Computed values

omega-phase niobium by GFN1-xTB (tight binding) (remark: without LO-TO splitting) -> highest optical phonon frequency at Γ 140 cm⁻¹
Hg₃Mg₃Se₂Te₄ [P3m1] by PET-MAD-S 1.6 (machine-learned potential) (remark: without LO-TO splitting) -> highest optical phonon frequency at Γ 293 cm⁻¹
coloradoite (mercury telluride) by PBEsol (remark: without LO-TO splitting) -> highest optical phonon frequency at Γ 111 cm⁻¹ [experiment: HgTe (zinc blende, F-43m): highest zone-centre phonon = 116 cm⁻¹ (film, 1.5 K, resonant Raman scattering)]
Hf₂O₆PbSr [Fm3̄m] by PBEsol (remark: without LO-TO splitting) -> highest optical phonon frequency at Γ 866 cm⁻¹
GeTiO4 [Cmmm], on the lattice of GeSiO4 by PBEsol (remark: without LO-TO splitting) -> highest optical phonon frequency at Γ 988 cm⁻¹
NbO₄Zr [Pmc2₁] by MACE-MPA-0 (machine-learned potential) (remark: without LO-TO splitting) -> highest optical phonon frequency at Γ 562 cm⁻¹
ordered Ge₀.₂₅Si₀.₇₅ [P2/m], (001)-plane biaxial strain: +2.4%, cell clamped out of plane by Tersoff (force field) (remark: without LO-TO splitting) -> highest optical phonon frequency at Γ 498 cm⁻¹ [experiment: Ge0.25Si0.75 (diamond-type random alloy, Fd-3m): highest zone-centre phonon = 502 cm⁻¹ (film, 300 K, Raman scattering)]
ordered KCl₀.₅Br₀.₅ [R3̄m] by vdW-DF-cx (remark: without LO-TO splitting) -> highest optical phonon frequency at Γ 150 cm⁻¹